- Si (elemental silicon) (No. 217), +1.2% uniaxial strain along [001]: GFN1-xTB (tight binding) volume 24.3 Å³ per atom [experiment: unstrained Si (Fd-3m): volume 20.02 Å³/atom (diffraction)]
- Hg₇S₅Se₂ (No. 119): PBEsol volume 26.5 Å³ per atom
- PbCoNb (No. 216), +4.5% biaxial strain in the (110) plane: PET-OMAD-S (machine-learned potential) volume 18.7 Å³ per atom
- Al₄Ga₄NP₇ (No. 8): GFN1-xTB (tight binding) volume 20.8 Å³ per atom
- δ-hafnium(III) nitride: r2SCAN volume 11.5 Å³ per atom [experiment: volume 11.53 Å³/atom (diffraction)]
- Si₄CGe₃ (No. 38), +1.5% uniaxial strain along [100]: PBEsol volume 18.4 Å³ per atom
- CuGaPCl (R3m): PBEsol volume 20.2 Å³ per atom
- CdInGaSe4 (P222): r2SCAN volume 27.7 Å³ per atom
- Mn₂OSe (No. 166), at 5 GPa: PBEsol volume 12.7 Å³ per atom
- GeSi11 (Pmm2): r2SCAN volume 20.4 Å³ per atom
- MoTiN₂ (No. 164), P-3m1 order with 25% unlike pairs: PBEsol volume 9.6 Å³ per atom
- Ga₁₀Pt₂ScY (No. 47): LDA volume 17.1 Å³ per atom
- cubic TiSnO₃: PBE volume 12.3 Å³ per atom
- ScCdGe (P63mc): r2SCAN volume 19.7 Å³ per atom
- AgVO3 (Fd-3m): r2SCAN+D3(BJ) volume 11.9 Å³ per atom [experiment: AgVO3 (C2/c): volume 14.08 Å³/atom (diffraction)]
- LaAlO₃ (lanthanum aluminium oxide) (No. 74), -1% biaxial strain in the (001) plane: PBEsol volume 10.7 Å³ per atom [experiment: unstrained LaAlO3 (Pm-3m): volume 11.08 Å³/atom (diffraction)]
- CuSbSe₂ (copper antimony diselenide) (No. 160): SevenNet-0 (machine-learned potential) volume 27.1 Å³ per atom
- fluorite-type In₂Au, +0.5% biaxial strain in the (001) plane: MACE-MPA-0 (machine-learned potential) volume 25.1 Å³ per atom [experiment: unstrained In2Au (Fm-3m): volume 22.91 Å³/atom (diffraction)]
- Sn₂NiCoCu₄ (No. 38): PBE volume 13.9 Å³ per atom
- cubic perovskite calcium zirconium trioxide: SevenNet-0 (machine-learned potential) volume 14.4 Å³ per atom [experiment: volume 12.99 Å³/atom (diffraction)]
- Mg₁₀GeBi (No. 5), +1.6% biaxial strain in the (001) plane: MACE-MPA-0 (machine-learned potential) volume 23.2 Å³ per atom
- TaCuAl2 (I4/mmm): PET-OMat-S (machine-learned potential) volume 15.5 Å³ per atom
- Cu₃Co (No. 47), +3% biaxial strain in the (001) plane: SevenNet-l3i5 (machine-learned potential) volume 12.0 Å³ per atom
- Ni₃PtGe₂Si₂ (No. 6): PBE volume 13.8 Å³ per atom
- Cs2AuTlI6 (P4/mmm), at 8 GPa: LDA volume 32.9 Å³ per atom
- Ag₂SrSi₂ (No. 139), +1% biaxial strain in the (001) plane: PBEsol volume 19.7 Å³ per atom [experiment: unstrained Ag2SrSi2 (I4/mmm): volume 20.11 Å³/atom (diffraction)]
- SrSnO3 (P4/mbm), -0.8% biaxial strain in the (001) plane: MACE-MPA-0 (machine-learned potential) volume 13.6 Å³ per atom [experiment: unstrained SrSnO3 (Pnma): volume 13.13 Å³/atom (diffraction)]
- Ag5CoO4 (Pmn21): PBE+U volume 15.6 Å³ per atom
- SnHf₂Sr₃O₉ (No. 164), -1.6% biaxial strain in the (0001) plane: PBEsol volume 13.4 Å³ per atom
- LiAlS₂ (lithium aluminum disulfide) (No. 156), -3% biaxial strain in the (0001) plane: WC volume 18.9 Å³ per atom
- NbWMo2S8 (Pmm2): r2SCAN+D3(BJ) volume 18.2 Å³ per atom
- Cu₅Pt (No. 65), +2% uniaxial strain along [001]: MEAM (force field) volume 12.4 Å³ per atom